Formula; Space group; Case; Theory; Atomic volume [Å^3/atom]; experimental value
K₂TeOF₄; Cmcm, #63; under 4.5 GPa; PET-OMat-S (machine-learned potential); 16.2; K2TeOF4 (Cmcm) at ambient pressure: volume = 17.95 Å³/atom (diffraction)
B2 cobalt monoaluminide; Pm3̄m, #221; -; MS2; 11.3; -
SrK₂GeI₆; P4/mmm, #123; under 1.5 GPa; PET-OMat-S (machine-learned potential); 44.4; -
HfSSe; P21/m; -1.6% uniaxial strain along [001]; SevenNet-l3i5+D3(BJ) (machine-learned potential); 22.9; -
MgZnO2; Pmm2; -; rigid-ion Morse (force field); 9.3; -
ordered Cs₀.₅Na₀.₅PbBr₃; P4/mmm, #123; -; PBEsol; 40.2; -
SnHf₂WS₈; C2/m, #12; -; PBE; 23.3; -
MnFePtNi9; Amm2; -; PET-OMat-S (machine-learned potential); 11.5; -
zinc-blende gallium monoarsenide; F4̄3m, #216; -; PBE; 23.7; volume = 22.59 Å³/atom (diffraction)
MgPbO2; P4mm; -; rev-vdW-DF2; 16.4; -
CrNbN₂; Pmm2, #25; uniaxial strain ∥ [001]: +2.4%; PBE; 9.8; -
In3AlN4; Cm; -1.5% biaxial strain in the (001) plane; GFN1-xTB (tight binding); 15.8; -
ordered Sc₀.₂₅In₀.₂₅Al₀.₅N; I4̄, #82; -; PBEsol; 12.5; -
MnSc₂GeTe₅; P3m1, #156; -; rev-vdW-DF2; 27.7; -
RbFe2S3; Cmcm; -; PBE; 22.9; volume = 23.52 Å³/atom (diffraction)
PdNiFe₂B₄; Pm, #6; -; PBEsol; 8.3; -